Simulation summary

Calculations on the (100) surface of TiW2 [Fmmm] (6.3 Å film) with DFT (PBEsol) yield an electron work function of 3.97 eV.
Calculations on a neutral C interstitial in 15R-SiC [R3m] (40-atom cell) with PBE+D3(BJ) (remark: doubtful: the moment doesn't fit the electron count, so bands are partly filled on this k-mesh) yield a net spin magnetic moment per cell of 0.972 μ_B and a largest local magnetic moment (spin contribution) of 0.233 μ_B.
With DFT-LDA, we obtain for a (0001) slab of AlGaO3 [R-3, rhombohedral] (17.7 Å film) an electron affinity of 3.30 eV.
With PBE+D3(BJ), we obtain for the neutral cadmium self-interstitial (Cd_i) in H2CdO2 [P-3m1, trigonal] (under +1% of biaxial strain in the (0001) plane (on the ordered crystal's own axes), 45-atom cell) a largest displacement magnitude among host-lattice atoms of 2.115 Å.
With MACE-MPA-0+D3(BJ) (machine-learned potential), we obtain for a neutral oxygen vacancy defect (Vac_O) (site 2 of 3) in MgSn5O6 [Cm, monoclinic] (36-atom cell, from the pure elements) an E_f of 3.94 eV.
With PET-MAD-S 1.6 (machine-learned potential), we obtain for the (11-20) surface of CdZnPF [P-6m2] (8.1 Å film) a surface energy γ of 0.33 J/m^2.
With DFT (PBEsol), we obtain for NaLi3V4O12 [C2, monoclinic] a ρ_calc of 2.808 g/cc, an average nearest-neighbor distance ⟨dNN⟩ of 1.762 Å, a lattice constant a of 10.09 Å, a b-axis lattice constant of 9.811 Å, a cell parameter along the c axis of 5.682 Å and an interaxial angle β in the conventional cell of 112.5 deg.
With PBE0@PBE, we obtain for a (110) slab of tetragonal AgGaS2 (12.0 Å film) an electron affinity of 3.71 eV.
With rev-vdW-DF2, we obtain for a sheet of WMoSe4 [Pmmn] (2 layers) an ionization potential (IP) of 5.32 eV.
Calculations on Al4PAs2Sb [P3m1] with DFT (r2SCAN) yield a lattice constant a of 4.053 Å, a cell parameter along the c axis of 13.38 Å, a ρ_calc of 3.581 g/cc, an average nearest-neighbor distance ⟨dNN⟩ of 2.456 Å and a smallest interatomic separation of 2.384 Å.
With DFT-LDA, we obtain for Sr2CuO4 [I4/mmm, tetragonal] an E_f of -2.20 eV/atom.
With DFT (PBEsol), we obtain for a (110) slab of ZnTe (8.7 Å film) an ionization potential (IP) of 5.27 eV. Measurements on the (110) surface of ZnTe (F-43m) find an ionisation energy of 5.76 eV ((110) face).
Calculations on YNbO4 [P2/c, monoclinic] with DFT (PBEsol) yield a ρ_calc of 5.662 g/cc, an average nearest-neighbor distance ⟨dNN⟩ of 1.967 Å, a lattice constant a of 5.090 Å, a b-axis lattice constant of 5.394 Å, a cell parameter along the c axis of 5.281 Å and an interaxial angle β in the conventional cell of 96.11 deg. In experiments on YNbO4 (C2/c), the density is 5.52 g/cm³.
Calculations on a two-dimensional structure of Sb3In2GaSe6Te3 with DFT (PBEsol) (remark: doubtful) yield an ionization potential (IP) of 4.63 eV.
Calculations on tantalum-site molybdenum (Mo_Ta) in K2TaNbO6 [P4/mmm, tetragonal] (1 in 4) with DFT (PBEsol) (remark: doubtful) yield a net spin magnetic moment per cell of 0.331 μ_B and a largest local magnetic moment (spin contribution) of 0.069 μ_B.
With DFT (PBEsol), we obtain for MgO a bulk modulus K of 161 GPa. Experimentally, it has a bulk modulus of 161.6 GPa (rocksalt, single crystal, ultrasonic resonance).